Calculated properties

formula	space group	functional	remark	volume [Å³ per atom]	experimental value
LuGaO₃	R3c, no. 161	r2SCAN	-	11.2	-
SrEuGe4	I-4m2	PET-OMat-S (machine-learned potential)	-	25.2	-
SnPbGe₂Si₁₆	Pm, no. 6	GFN1-xTB (tight binding)	-	23.4	-
LaPt₅	P6/mmm, no. 191	PBE	-	19.0	volume 18.42 Å³/atom (diffraction)
α-nickel sulphide	-	PBE	-	13.4	volume 13.71 Å³/atom (300 K, diffraction)
ordered Hf₀.₅Ti₀.₅N	P4/mmm, no. 123	PBEsol	-	10.4	-
ordered Rb₀.₅K₀.₅Ba₀.₅Sr₂.₅	Amm2, no. 38	LDA	-	49.7	-
fluorite-type Al₂Cu	Fm3̄m, no. 225	r2SCAN	-	15.7	Al2Cu (I4/mcm): volume 14.96 Å³/atom (diffraction)
Cd3CoSe2S2	Amm2	PBE	-	25.7	-
B6PN5	P31m	PBEsol	-	6.8	-
HfVS₄	P2/m, no. 10	PBE+D3(BJ)	-	18.9	-
SiPb	P63mc	PBE	-	30.9	-
BiAs₃SeTe₅	Cm, no. 8	r2SCAN+D3(BJ)	-	29.5	-
Ge₃As₄	P4̄3m, no. 215	PET-OMAD-S (machine-learned potential)	-	22.7	-
SrPbHfTiO₆	Pmmm, no. 47	SevenNet-l3i5 (machine-learned potential)	-	13.3	-
Mg3CdN2I2	Cmm2	PBEsol	-	22.0	-
MgCr₂Se₄	Fd3̄m, no. 227	MACE-MPA-0 (machine-learned potential)	-	22.4	-
Ru₂NbVO₈	Immm, no. 71	SevenNet-0 (machine-learned potential)	-	11.2	-
cubic double perovskite caesium silver indium bromide	-	PBE+D3	-	34.5	-
L12 Pt₃Zn	Pm3̄m, no. 221	LDA	-	14.2	volume 14.75 Å³/atom (diffraction)
hexagonal LaCl3	P63/m	PET-OMAD-S+D3(BJ) (machine-learned potential)	-	25.9	-
rock-salt zirconium(III) nitride	Fm3̄m, no. 225	PBEsol	-	11.8	volume 11.99 Å³/atom (diffraction)
Cd2MgS3	P3m1	SevenNet-0 (machine-learned potential)	-	25.2	-
Ta4MoWC2N4	Cm	PBEsol	-	10.5	-
InGa2Al2Sb4As	Cm	LDA	-	27.9	-
orthorhombic tridymite (SiO2)	C2221	MACE-MPA-0+D3(BJ) (machine-learned potential)	-	14.8	volume 15.08 Å³/atom (diffraction)
TiVGe₂Si₂	F222, no. 22	PET-MAD-S 1.6 (machine-learned potential)	-	14.1	-
ordered CoNiGe₀.₅Si₁.₅	Amm2, no. 38	MACE-MPA-0 (machine-learned potential)	doubtful: it relaxed to a cell whose proportions differ from the given one's by over 8%	11.8	-
TiTaGe₂	Amm2, no. 38	PBE	-	16.7	-
Ge₂Si	Cmcm, no. 63	PET-OMat-S (machine-learned potential)	-	22.5	-
Bi₂ScSbSe₂Te₄	Pm, no. 6	SevenNet-0+D3(BJ) (machine-learned potential)	-	30.0	-
ordered MgGe₀.₅Si₀.₅N₂	P2₁, no. 4	PET-OMat-S (machine-learned potential)	-	11.4	-